DFT results

VMo₃ [No. 71] by PET-MAD-S 1.6 (machine-learned potential) → heat of formation -0.11 eV/atom
Al₂S₂Se [No. 44], cell parameters taken from Ga₂S₂Se by r²SCAN → nearest-neighbor distance averaged over all atoms 2.301 angstrom, average nearest-neighbor distance at the 4-coordinate Al site 2.302 angstrom
MoNi₂ [No. 227] by r²SCAN → mass per unit volume 9.892 g/cm³, nearest-neighbor distance averaged over all atoms 2.465 angstrom, lattice parameter a 6.592 angstrom, average nearest-neighbor distance at the 16-coordinate Mo site 2.763 angstrom
HfTi₄S₃Se₇ [No. 156] by r²SCAN+D3(BJ) → DOS near E_F (about ±0.4 eV) 0.284 states/eV per atom
RbCoF₆ [No. 166] by GGA-PBEsol → heat of formation -1.89 eV/atom
Y₂H₂O₂SeS [No. 6], cell parameters taken from In₂H₂O₂SeS by r²SCAN → nearest-neighbor distance averaged over all atoms 1.615 angstrom, average nearest-neighbor distance at the 3-coordinate Y site 2.302 angstrom
Na₂MgSnSe₄ [No. 82], 1.5 GPa by HSE → calculated VBM–CBM gap 2.61 eV
SrLaAg₂Ga₂ [No. 164] by r²SCAN+SOC → heat of formation -0.45 eV/atom
Ca₂InO₃F [No. 129] by GGA-PBEsol → electron band mass 0.38 m₀
CuAgGeS₂Te [No. 1] by DFT-LDA (remark: doubtful: it includes the strain energy of another functional's geometry) → E_mix (ref. Ag₂GeS₂Te and Cu₂GeS₂Te, both Imm2) -1.261 meV per atom
HfTi₂Pt₄As₄ [No. 121] by GGA-PBEsol → minimum optical phonon frequency ω_min at the Γ point (imaginary modes negative) 85.89 cm-1
BaSr₂In₄O₉ [No. 155] by HSE (remark: doubtful: it includes the strain energy of another functional's geometry) → E_mix (ref. Ba₃In₄O₉ and Sr₃In₄O₉, both R32) -4.370 meV per atom
Hg₂SnPbP₄ [No. 82] by PET-OMat-S (machine-learned potential) → C44 35.49 GPa, Poisson's ratio (Voigt–Reuss–Hill average) 0.281, polycrystalline P-wave velocity 3.603 km s⁻¹, S-wave velocity of the polycrystalline material 1.988 km s⁻¹, Debye temperature Θ_D from the average sound velocity 219.3 K
Pt5GaP [P4/mmm], -4.5% uniaxial strain along [110] by rev-vdW-DF2 → DOS near E_F (about ±0.2 eV) 0.222 states/eV per atom, E_strain 35.80 meV per atom, uniaxial stress (tension positive) -17.54 GPa
WMo [No. 146] by r²SCAN → lattice parameter a 7.130 angstrom, lattice parameter c 8.729 angstrom, mass per unit volume 14.51 g/cm³, nearest-neighbor distance averaged over all atoms 2.594 angstrom
hexagonal cadmium telluride by r²SCAN → volume per atom 35.3 Å³ per atom [observed: CdTe (F-43m): volume = 34.01 Å³/atom (diffraction)]
PtCu₂ [No. 12] by r²SCAN (remark: without LO-TO splitting) → highest-frequency Γ mode without LO–TO splitting 233 cm-1
VZrCN [R-3m], on the lattice of VTiCN by HSE → DOS near E_F (about ±0.2 eV) 0.267 states/eV per atom
MgHg3SeTe2S [Pm] by HISS → calculated VBM–CBM gap 0.44 eV
Mg₂Cd₂Se₃Te [No. 8] by PET-OMAD-S (machine-learned potential) → G_H 30.31 GPa, Young's modulus (Voigt–Reuss–Hill average) 76.78 GPa, Poisson's ratio (Voigt–Reuss–Hill average) 0.267, polycrystalline P-wave velocity 4.041 km s⁻¹, S-wave velocity of the polycrystalline material 2.280 km s⁻¹, Debye temperature Θ_D from the average sound velocity 266.6 K
BaMgAg₂In [No. 119] by HSE → heat of formation -0.28 eV/atom
RhCuAl₃ [No. 107] by optB88-vdW → heat of formation -0.46 eV/atom
orthorhombic copper monotelluride, biaxial ε_∥ = +4.5%, (001) plane by optPBE-vdW (remark: without LO-TO splitting) → highest-frequency Γ mode without LO–TO splitting 163 cm-1
Cs₂TiI₂Br₄ [No. 139] by r²SCAN+D3(BJ)-ATM → hole eff. mass (directional harmonic avg.) 1.003 m₀, maximum phonon frequency at Γ (simulation cell) 254.3 cm-1